Q: What does r²SCAN+U give for Li2MgO2 in #142 (NM calculation)?
A: The atomic volume is 9.9 Å3/atom.

Task: estimate the r²SCAN+U result for RbCr4O8 in I4/m.
Answer: atomic volume 11.0 Å3/atom
When RbCr4O8 (C2/m) is measured, the volume is 11.02 Å³/atom (diffraction).

Q: What does r2SCAN give for Nb7C2 in #12?
A: The atomic volume is 15.4 Å3/atom.

Q: What does r2SCAN give for CuMgMo2N3 in #10?
A: The atomic volume is 10.1 Å3/atom.

Q: What does HSE06 give for K3TlSc2S6 in #164?
A: The atomic volume is 23.8 Å3/atom.

Task: estimate the HSE06 result for Cu2FeRh3O7 in #160.
Answer: atomic volume 11.4 Å3/atom

Q: What does r²SCAN+rVV10 give for IrWSe5 in #147?
A: The atomic volume is 22.3 Å3/atom.

Q: What does r2SCAN give for LuTaRu4Sn2 in #166?
A: The atomic volume is 16.4 Å3/atom.